DFT results

revPBE+D3 predicts that D024 TiNi$_3$ has a lattice constant a of 5.013 Å and a lattice constant c of 8.181 Å. In experiments on TiNi3 (P63/mmc), a = 5.101, c = 8.307 Å (D0_24).
MS2 predicts that NaVSi2O6 (space group C2/c) has a spin moment of V of 1.50 μB.
RPBE gives rock-salt HfN a longitudinal speed of sound of 5.77 km/s, a transverse speed of sound of 3.29 km/s and a Debye temperature of 471 K. Experimentally, it has a Debye temperature of 421 K (calorimetric).
B3LYP gives CsB$_3$O$_5$ (space group P2$_1$2$_1$2$_1$) a lattice constant a of 6.093 Å, a lattice constant b of 8.535 Å and a lattice constant c of 10.055 Å. Measurements on it find a = 6.213, b = 8.521, c = 9.17 Å (diffraction, on the paper's own axes).
PBE+D3 gives phenakite-type Li$_2$BeF$_4$ a formation energy of -3.12 eV per atom. As measured, it has a formation enthalpy of -2272.7 kJ/mol (hexagonal, 298 K).
LAK predicts that CeN (space group Fm-3m) has a formation energy of -1.63 eV per atom. When it is measured, the formation enthalpy is -326.4 kJ/mol (298 K).
r²SCAN0 predicts that ScSI (space group Pmmn) has a calculated least direct gap of 3.83 eV.
vdW-DF3-opt2 predicts that Cs$_2$ZnGe$_3$S$_8$ (space group P2$_1$/c) (remark: it relaxed far from the starting structure) has a lattice constant a of 7.253 Å, a lattice constant b of 16.999 Å, a lattice constant c of 14.861 Å and a cell angle β of 125.03 degrees.
RPBE predicts that Heusler Co2TiAl (space group Fm-3m) has a volume of 12.7 Å³ per atom.
HSE06 predicts that CaV$_2$O$_6$ (space group C2/m) (remark: it relaxed far from the starting structure; of the electrons alone, at long wavelengths) has a refractive index of 1.81 and a birefringence of 0.183.
optB88-vdW predicts that FeOCl (space group Pmmn) has a bulk modulus of 42 GPa. In experiments on it, the bulk modulus is 45 GPa (FeOCl type, 6 K, XRD equation of state).
revPBE+D3 predicts that ordered GaSn$_{0.5}$Ge$_{0.5}$S$_3$ (space group Fdd2) (remark: D3 may have made this false; it relaxed far from the starting structure) has a lattice constant a of 7.163 Å, a lattice constant b of 44.973 Å and a lattice constant c of 11.434 Å. Experimentally, GaSn0.5Ge0.5S3 (Fdd2) has a = 7.229, b = 45.366, c = 11.607 Å (298 K, diffraction, on the paper's own axes).
PBE+U predicts that crocoite (PbCrO$_4$) has an isotropic shear modulus of 15.2 GPa, an isotropic Young's modulus of 38.7 GPa, an isotropic Poisson's ratio of 0.274, an elastic constant C11 of 80.7 GPa, an elastic constant C12 of 4.5 GPa and an elastic constant C13 of 21.3 GPa.
MACE-MPA-0 (a learned potential that was trained on PBE), at its own relaxed structure and not DFT's gives antifluorite Rb$_2$O (space group Fm-3m) a volume of 26.5 Å³ per atom. As measured, it has a volume of 25.52 Å³/atom (diffraction).
PBE gives BaV2O5(SeO3) (space group Pnma) a lattice constant a of 14.264 Å, a lattice constant b of 5.421 Å and a lattice constant c of 9.264 Å. When BaV2O5(SeO3) (Pnma) is measured, a = 13.929, b = 5.379, c = 8.985 Å (296 K, diffraction, on the paper's own axes).
LDA gives calcite CaCO3 (space group R-3c) an elastic constant C33 of 94.1 GPa, an elastic constant C44 of 38.4 GPa and an elastic constant C66 of 49.4 GPa. When it is measured, the C33 is 85.2 GPa (Brillouin spectroscopy), the C44 is 32.1 GPa (calcite, single crystal, 348 K) and the C66 is 43.7 GPa (calcite, single crystal).
B3LYP predicts that EuIG (Eu$_3$Fe$_5$O$_{12}$) has a net magnetic moment of 0.65 μB per atom. As measured, it has a saturation moment per atom of 0.139 μB (garnet).
LDA gives Ca$_2$CuO$_3$ (space group Immm) an elastic constant C33 of 315 GPa, an elastic constant C44 of 109 GPa and an elastic constant C66 of 47.4 GPa.
HSEsol predicts that beta-NbPt$_3$ has a formation energy of -0.81 eV per atom.
SCAN predicts that InAlP2 (space group I-42d) has a formation energy of -0.55 eV per atom.
r²SCAN+D3 gives Be$_3$Al$_2$Si$_6$O$_{18}$ (space group P6/mcc) (remark: of the electrons alone, at long wavelengths) a refractive index of 1.56 and a birefringence of 0.00166. Experiment gives it a refractive index of 1.582 (beryl, single crystal, at 589 nm, mean of the principal indices) and a size of the birefringence of 0.006 (beryl, single crystal, at 589 nm).
evGW0 gives P$_2$Se$_5$ (space group P2$_1$/c) (lattice parameters and atomic positions from r2SCAN+rVV10) a calculated band gap of 2.49 eV.
PBEsol predicts that TiOBr (space group Pmmn) has a calculated band gap of 0.00 eV. In experiments on TiOBr (Pmmn), the band gap is 1.65 eV.
r2SCAN predicts that BaZnF$_4$ (space group Cmc2$_1$) (lattice parameters and atomic positions from r2SCAN+rVV10) (remark: of the electrons alone, at long wavelengths) has a refractive index of 1.56 and a birefringence of 0.0304. Experiment gives it a refractive index of 1.499 (at 1060 nm, least principal value).